Formula & Space group & System & Functional & Remark & Result & expt. \\
\hline
trigonal Al3NSb2 & No. 156 & ε_biax = -2.4% in the (0001) plane & GGA-PBE & - & a 3.879 Å; unit-cell parameter c 10.23 Å; density 4.217 g/cm^3; average nearest-neighbor distance ⟨dNN⟩ 2.295 Å; minimum first-shell distance around N 1.873 Å; maximum first-shell N–neighbour separation r_max 1.873 Å & - \\
zinc-blende Sn0.5Si0.5 & - & ε_biax = -1.5% in the (111) plane & MS2 & - & calculated Eg 0.78 eV & - \\
trigonal strontium aluminum silicide SrAl2Si2 & No. 164 & at p = 3 GPa & PET-OMAD-S (machine-learned potential) & - & atomic volume 21.1 Å^3/atom & - \\
tetragonal PbSiGe2 & No. 115 & - & LAK & - & E_f 0.23 eV/atom & - \\
Zr2TiNbC2Si2 & Pmm2 & +0.8% biaxial strain in the (010) plane & r²SCAN & - & mean density of states in a window of roughly ±0.2 eV centred on EF 0.481 states/eV per atom; strain-induced change in total energy 1.805 meV atom⁻¹; half-trace of the in-plane stress tensor (compression negative) 2.336 GPa & - \\
monoclinic platinum palladium ruthenium silicide PtPdRu2Si4 & No. 6 & - & MACE-MPA-0 (machine-learned potential) & - & bulk elastic modulus 177 GPa & - \\
orthorhombic TiCoPtAl intermetallic & No. 47 & ε_biax = -0.8% in the (001) plane & GGA-PBE & - & calculated Eg 0.00 eV & - \\
trigonal HfSnSSe3 & No. 156 & - & r2SCAN+D3(BJ) & - & atomic volume 24.8 Å^3/atom & - \\
KNaTa2S6 & P4/mmm & - & r²SCAN & - & calculated Eg 0.00 eV & - \\
monoclinic ordered Ge0.125Si0.875 & No. 8 & at p = 1.5 GPa & PET-MAD-S 1.6 (machine-learned potential) & - & min. optical phonon freq. at Γ (imag. as negative) 101.0 cm^-1 & - \\
Ag6GaSn & Pmm2 & +3% biaxial strain in the (001) plane, other dimensions held & GGA-PBEsol & - & mean density of states in a window of roughly ±0.2 eV centred on EF 0.283 states/eV per atom; half-trace of the in-plane stress tensor (compression negative) 5.692 GPa & - \\
SnNiPF & P4/mmm & - & GGA-PBEsol & - & min. optical phonon freq. at Γ (imag. as negative) -138.1 cm^-1 & - \\
VPtTe4 & P2/m & - & GGA-PBE & - & mean density of states in a window of roughly ±0.2 eV centred on EF 0.588 states/eV per atom; spin polarisation of the electronic states near the Fermi level 46.14 %; maximum local spin moment 1.535 μ_B & - \\
beta-quartz SiO2 & - & under uniaxial strain of +1% in the [0001] direction & PBE+D3 & - & atomic volume 13.9 Å^3/atom & unstrained SiO2 (P6222): volume 13.23 Å³/atom (diffraction) \\
hexagonal Co3NiCu3In intermetallic & No. 187 & - & GGA-PBE & doubtful: it includes the strain energy of another functional's geometry & E_f 0.18 eV/atom & - \\
WZ AlAs & - & constrained to the GaAs lattice & MACE-MPA-0 (machine-learned potential) & - & min. optical phonon freq. at Γ (imag. as negative) 86.36 cm^-1 & - \\